Computed values

1. rhombohedral AuNi₃Sn₆ (112̄0) (R3̄m, No. 166), 6.4 Å slab: hybrid DFT (HSE06) theoretical band gap 0.00 eV
2. MnAlSi (I4mm), (110) surface, 6.4 Å film: vdW-DF-C09 (remark: doubtful: it includes the strain energy of another functional's geometry) surface energy 2.29 J/m²
3. tetragonal InNbZr₂ (110) (P4/mmm, No. 123), 9.9 Å slab: DFT (r2SCAN) surface energy 1.71 J/m²
4. Ga2GeSe (I-42d), (110) surface, 8.1 Å film: PET-OMAD-S (machine-learned potential) surface energy 0.58 J/m²
5. orthorhombic C₂N₃Ti₅ (Immm, No. 71): DFT (r2SCAN) density of states within about 0.4 eV of the Fermi level 0.340 states/eV per atom, shear modulus (Hill average) 210.0 GPa, Young's modulus (Hill average) 505.0 GPa, Poisson's ratio (Hill average) 0.202, longitudinal speed of sound in a polycrystal 10.39 km/s, transverse speed of sound in a polycrystal 6.349 km/s; vs observed: C2N3Ti5 (alloy, Fm-3m): Young's modulus = 459 GPa (298 K, sound velocity), Poisson's ratio = 0.212 (298 K, sound velocity); TiC0.40N0.60 (alloy, Fm-3m): shear modulus = 199 GPa (296 K, surface Brillouin scattering)
6. tetragonal CuGa₅Ti₄ (101) (P4/m, No. 83), 13.1 Å slab: r2SCAN+D3(BJ)-ATM work function 3.88 eV
7. monoclinic CdK₂O₄Pb (P2/m, No. 10), neutral Pb vacancy, 32 atoms per supercell, pure elements as reference: r2SCAN+rVV10 (remark: doubtful: it includes the strain energy of another functional's geometry) formation energy 8.42 eV
8. rhombohedral Ni₃Si₄ (R3̄m, No. 166): DFT (LDA) theoretical band gap 0.00 eV
9. cubic N₂Si (Pa3̄, No. 205), Mg on the Si site, 1 out of 16: vdW-DF-cx (remark: doubtful: it includes the strain energy of another functional's geometry) substitution energy 4.47 eV
10. trigonal BiLa₃Se₂ (101̄0) (P3̄m1, No. 164), 3.8 Å slab: DFT (LDA) (remark: doubtful) density of states within about 0.2 eV of the Fermi level 0.298 states/eV per atom
11. strontium tellurate, film, in (100) orientation,, ca. 8 Å thick, outermost oxygen exchanged for selenium: DFT (r2SCAN) electron affinity 4.74 eV
12. monoclinic CN₃NbW₃ (Cm, No. 8), Sb on the W site (next to 1 C and 5 N), 1 out of 9: DFT (r2SCAN) substitution energy 4.18 eV
13. orthorhombic CuRb₂S₄Ta (Fddd, No. 70), neutral Rb vacancy, 32 atoms per supercell, pure elements as reference: r2SCAN+D3(BJ)-ATM (remark: doubtful: it includes the strain energy of another functional's geometry) formation energy 3.87 eV
14. monoclinic Br₂GeIRb (P2₁/m, No. 11), Te on the I site, 1 out of 6: DFT (PBEsol) (remark: doubtful: the cells may differ in a second way, such as a distortion that only some of them made, so their differences needn't come from the stated change) mean distance from the doped site to its nearest neighbour 2.743 Å, change in volume per atom 4.817 %
15. LuCuSi (P63/mmc), (11-20) surface, 6.1 Å film: r2SCAN+SOC density of states within about 0.2 eV of the Fermi level 0.776 states/eV per atom
16. NiScSn, film, in (100) orientation,, ca. 10 Å thick, outermost tin exchanged for germanium: DFT (PBEsol) density of states within about 0.2 eV of the Fermi level 0.593 states/eV per atom
17. SrSnS2 (P21/m), (010) surface, 8.3 Å film: DFT (r2SCAN) ionization energy 4.58 eV
18. hexagonal AgHfZn (112̄0) (P6̄m2, No. 187), 11.3 Å slab: DFT (PBEsol) density of states within about 0.2 eV of the Fermi level 0.855 states/eV per atom
19. orthorhombic BeHgS₂ (Pmn2₁, No. 31): DFT (PBEsol) density 6.017 g/cm³, mean distance to the nearest neighbour 2.190 Å, lattice constant a 3.688 Å, lattice constant b 7.658 Å, lattice constant c 5.350 Å, mean distance from Hg to its 4 nearest neighbours 2.525 Å
20. rhombohedral MoNi₂Si₃ (R3m, No. 160), Re on the Mo site, 1 out of 4: DFT (LDA) (remark: doubtful: it includes the strain energy of another functional's geometry) substitution energy 0.63 eV
21. rhombohedral Hf₂Te₆Ti (R3̄, No. 148), 2D slab, thickness of 2 layers: rVV10 cleavage energy 0.45 J/m²
22. Fe2Ni5 (C2/c), (100) surface, 10.9 Å film: HSE12s magnetic moment 1.60 μB per atom
23. orthorhombic Mg₆O₂S₃SeTe₂Zn₂ (Pmm2, No. 25): DFT (PBEsol) volume 20.9 Å³ per atom
24. NO₂Zr₅, film, in (110) orientation,, thickness ≈ 10 Å, indices referred to the ordered cell, Se substituted for the outermost O: vdW-DF3-opt1 work function 3.63 eV